{"compound": "Li6NbPS8", "space_group": "F-43m", "method": "r2SCAN meta-GGA", "mean atomic volume [A^3/atom]": 27.3}
{"compound": "orthorhombic DyNiGa", "space_group": "Pnma, orthorhombic", "method": "DFT (PBE)", "mean atomic volume [A^3/atom]": 18.0}
{"compound": "tetragonal NaTcAs", "space_group": "P4/nmm, tetragonal", "method": "r2SCAN meta-GGA", "mean atomic volume [A^3/atom]": 19.2}
{"compound": "monoclinic K2HfSe3", "space_group": "C2/c, monoclinic", "method": "DFT (PBE)", "mean atomic volume [A^3/atom]": 33.1}
{"compound": "NaFeH3", "space_group": "Pm-3m", "method": "DFT (PBEsol)", "mean atomic volume [A^3/atom]": 7.8}
{"compound": "monoclinic KB2PO6", "space_group": "P2_1, monoclinic", "method": "r2SCAN meta-GGA", "mean atomic volume [A^3/atom]": 10.5}
{"compound": "Li2NiFeO4", "space_group": "P2/m", "method": "r2SCAN meta-GGA", "mean atomic volume [A^3/atom]": 8.7}
{"compound": "tetragonal CrO2", "space_group": "I4/m, tetragonal", "measured": "CrO2 (P42/mnm): volume = 9.50 Å³/atom (diffraction)", "method": "r²SCAN+U", "mean atomic volume [A^3/atom]": 11.7}